DFT results

Formula	Space group	Functional	Mean atomic volume [Å^3/atom]	experiment
tetragonal Ag4LiS10Tl5	I-4	r2SCAN+rVV10	25	-
rhombohedral BO2Tl	R-3	r2SCAN	17	BO2Tl (P41): volume 15.91 Å³/atom (diffraction)